First-principles data

When RbK₂Cu₃Cl₆ in C2/m, monoclinic is calculated with DFT (PBEsol), the relative permittivity ε$_{r}$ (electronic contribution, averaged over directions) is 2.294 and the long-wavelength refractive index n$_{∞}$ averaged over polarisation directions is 1.514.

When Zr$_{3}$TaC in Pm$\bar{3}$m, No. 221 (at the lattice parameters of Ti$_{3}$TaC) is calculated with DFT-LDA, the N(E) within ~0.2 eV of E$_{F}$ is 0.696 states/eV per atom.

When MoCo$_{2}$ in Cmcm, No. 63 is calculated with HSE06 hybrid DFT, the average volume per atom is 11.6 Å^3/atom.

We ran PET-OMat-S (machine-learned potential) on Ag2NiCu in P4/mmm and found that its formation enthalpy is 0.18 eV per atom.

We ran AM05 on Ni2CuZn in C2/m (on the lattice of Ir2CuZn) and found that its total magnetic moment per atom is 0.00 μ_B/atom.

When Hf$_{2}$N$_{2}$Se in P6$_{3}$/mmc, No. 194 (at the lattice parameters of Hf$_{2}$N$_{2}$S) is calculated with r2SCAN meta-GGA, the average nearest-neighbor distance is 2.252 Å and the average of the 12 shortest interatomic distances from the Se site is 2.973 Å.

We ran r2SCAN meta-GGA on MgBeCu$_{2}$F$_{8}$ in P$\bar{1}$, No. 2 (remark: doubtful) and found that its directionally averaged hole effective mass (harmonic mean) is 8.719 m_0.

We ran r²SCAN+D4 on Ba$_{2}$OTe in P4/nmm, No. 129 and found that its average volume per atom is 32.0 Å^3/atom. In experiments on it, the volume is 31.49 Å³/atom (200 K, diffraction).

We ran vdW-DF2 on Cs$_{2}$AuCl in R$\bar{3}$m, No. 166 (remark: doubtful) and found that its directionally averaged hole effective mass (harmonic mean) is 3.211 m_0.

We ran PET-OMat-S (machine-learned potential) on Zn$_{5}$Sn$_{3}$Se$_{8}$ in R$\bar{3}$m, No. 166 and found that its lowest zone-centre optic mode frequency (negative when imaginary) is -55.52 1/cm.

When NaTlFe$_{2}$Se$_{4}$ in C2, No. 5 (at the lattice parameters of NaTlFe$_{2}$S$_{4}$) is calculated with DFT (PBEsol), the total magnetic moment per atom is 0.00 μ_B/atom.

We ran PBEsol+SOC on MnCo₂AuN in P4/mmm, tetragonal (fixed MnCo₂CuN cell) and found that its N(E) within ~0.2 eV of E$_{F}$ is 0.897 states/eV per atom, its max. atomic spin moment m$_{s}$ is 3.046 μ_B and its maximum magnitude of the site-projected orbital moment is 0.051 μ_B.